DFT results

Crystal; Space group; Case; Theory; Remark; Result; observed
hexagonal ZrMoP2(11-20) slab; P-6m2, No. 187; film 6.6 angstroms in thickness; GGA-PBEsol; -; surface energy 2.3 J/m²; -
rhombohedral Ag5CuSn6; R-3, No. 148; -; r²SCAN; -; DOS within ~0.4 eV of EF 0.360 states/eV per atom; -
PtAg3Cu4; R3m; -; EAM (force field); -; lowest optical-branch frequency at the BZ center (negative for an imaginary mode) 29.02 1/cm; -
orthorhombic GaSbP2(100) slab; Ima2, No. 46; film 9.6 angstroms in thickness; GGA-PBEsol; -; "avg. NN distance rNN 2.395 angstrom; geometric slab thickness excluding atomic radii 8.145 angstrom; minimum atomic pair distance r_min 2.315 angstrom"; -
monoclinic ordered Mg0.2Zn0.2Cd0.6O; Cm, No. 8; -; PBE+D3; doubtful: the gap is so narrow that the bands may be inverted; direction-averaged hole mass mh (harmonic mean) 0.226 m_0; -
CdSnMoO6; P312; (11-20) surface, 10.7 Å film; revTPSS; doubtful: it includes the strain energy of another functional's geometry; surface energy 0.8 J/m²; -
Ga6AlAs6Sb; P1; neutral Al-on-Ga antisite (site 1 of 6), 28-atom cell, from the pure elements; RPBE; doubtful: it includes the strain energy of another functional's geometry; E_form -0.2 eV; -
orthorhombic tin(II) selenide; Pnma, No. 62; free-standing 2D crystal, number of layers: 2; LAK; -; electron affinity (EA) 3.1 eV; SnSe (orthorhombic (GeS-type, Pnma)): electron affinity = 4.03 eV ((100) face, photoemission plus optical absorption)
tetragonal barium dioxide(001) slab; I4/mmm, No. 139; film 3.4 angstroms in thickness; r²SCAN; -; computed VBM–CBM gap 3.2 eV; -
orthorhombic Au3In(100) slab; Pmmn, No. 59; film 4.7 angstroms in thickness; SevenNet-0 (machine-learned potential); -; surface energy 0.3 J/m²; -
Sr2ZrSnO6; I4/m; Ba substituting for Sr, 1 in 6; GGA-PBEsol; -; "a-axis length 5.749 angstrom; unit cell dimension c 8.273 angstrom; mean dopant–neighbour distance over the 8 closest atoms 2.799 angstrom; atomic volume change ΔΩ/Ω0 1.220 %"; -
rhombohedral ordered AlP0.5As0.5(11-20) slab; R3m, No. 160; film 9.9 angstroms in thickness; GGA-PBEsol; -; electron affinity (EA) 4.7 eV; -
tetragonal ordered Hf0.5Ti0.5O2; P-42_1m, No. 113; -; r2SCAN0; -; "computed largest gap near EF 5.040 eV; computed energy gap between occupied and unoccupied states 5.040 eV"; Hf0.5Ti0.5O2 (orthorhombic, Pbcn): optical gap = 3.42 eV (film, as deposited, indirect allowed transition, XPS Hf:Ti 0.48:0.52, optical absorption)
hexagonal ZrMoN2(11-20) slab; P-6m2, No. 187; film 6.0 angstroms in thickness; GGA-PBE; -; electron work function 3.6 eV; -
PdPtTe2; P-3m1; -; GGA-PBEsol; -; "a-axis length 4.183 angstrom; unit cell dimension c 5.599 angstrom"; -
orthorhombic ordered Hf0.5Ti0.5Ge(010) slab; Amm2, No. 38; film 7.6 angstroms in thickness; AM05; -; electron work function 3.6 eV; -